Computed values

Crystal & Space group & Method & Cell volume per atom [Å³/atom] & experimental value \\
\hline
CaRhO$_{3}$ & #12 & r²SCAN & 13.7 & - \\
LiBiIn$_{4}$Al$_{4}$F$_{30}$ & #2 & r2SCAN+rVV10 & 12.1 & - \\
As2Te3 & Cm & r2SCAN+rVV10 & 30.3 & As2Te3 (C2/m): volume = 28.25 Å³/atom (diffraction) \\
MgTa$_{2}$O$_{6}$ (magnesium ditantalate) & #149 & HSE & 11.6 & MgTa2O6 (P42/mnm): volume = 11.38 Å³/atom (diffraction) \\
Ca$_{4}$MgNi & #216 & r²SCAN & 30.8 & - \\
Cs$_{2}$CaCl$_{4}$ & #55 & r²SCAN & 36.0 & - \\
ScHfTi2N4 & P63mc & r²SCAN & 10.4 & - \\
ScGeTe & #129 & r2SCAN+rVV10 & 21.9 & - \\
Pd$_{2}$CuAl & #139 & r²SCAN & 13.6 & - \\
BeCo2O4 & Pnma & HSE & 8.0 & - \\
TaSeS & #160 & r2SCAN+rVV10 & 20.9 & - \\
Na2Si3O7 & C2/c & r²SCAN & 10.1 & - \\
Ni$_{2}$Ge (dinickel germanide) & #129 & revTPSS & 11.9 & - \\
SrCaCdF6 & P-3m1 & r²SCAN & 14.2 & - \\
Sr$_{3}$Hf$_{2}$O$_{7}$ & #68 & r²SCAN & 14.6 & - \\
Y$_{6}$Nb$_{21}$C$_{26}$ & #225 & r²SCAN & 12.2 & - \\
KSrCa$_{3}$Co$_{8}$GaGe$_{7}$ & #107 & r2SCAN+rVV10 & 18.5 & - \\
AlVO$_{3}$ & #161 & r²SCAN & 9.3 & - \\
Tl$_{3}$YO$_{6}$ & #206 & r²SCAN & 15.0 & - \\
InAlSe$_{3}$ & #169 & HSE06+D3 & 25.4 & - \\
LiTl$_{5}$Ag$_{4}$S$_{10}$ & #82 & r2SCAN+rVV10 & 24.9 & - \\
Ba$_{8}$Sc$_{3}$HfTa$_{4}$O$_{24}$ & #221 & r²SCAN & 14.0 & - \\
Ru2GaAs & P21 & r²SCAN & 14.4 & - \\
CsSc$_{3}$Te$_{4}$ & #164 & GGA-PBEsol & 29.6 & - \\